Ti6Ni7Al16 (Fm-3m), neutral Ti vacancy, 29-atom cell; DFT (LDA); density of states within about 0.4 eV of the Fermi energy 0.503 states/eV per atom
lanthanum orthoniobate (010) (P2/c, #13), 5.7 Å thin film; DFT-PBEsol; calculated minimum direct energy gap 4.029 eV [experiment: bulk LaNbO4 (monoclinic fergusonite, C2/c): band gap 4.35 eV (powder, UV-vis diffuse reflectance)]
La-Ni-Al compound LaNi2Al5 (Immm, #71), (010) surface plane, 14.0 Å thin film; HSE12s+SOC; calculated band gap 0.00 eV
GeSi2 (Pmna, #53), Al(Si) center (next to 4 Si), 1 of 16 replaced; PET-OMat-S (machine-learned potential); ΔE_sub 0.56 eV
CoMg4 (Pm-3m); DFT-HSE06; calculated band gap 0.00 eV
Sc-Hf-Pd-Ga compound ScHfPd4Ga2 (P-6m2, #187), Va(Ga) (q = 0) center, 32-atom cell, μ_i = μ_i(pure element); DFT-PBEsol; formation energy E_f 2.38 eV
LaCu7O12 (Im-3), Zn substituting for Cu (6-fold site), 1 in 14; DFT-HSE06 (remark: doubtful: it includes the strain energy of another functional's geometry); ΔE_sub -2.25 eV
Sc6Sb5Se (010) (C2/m, #12), 12.2 Å thin film; PET-OMAD-S (machine-learned potential); surface energy γ 1.13 J/m2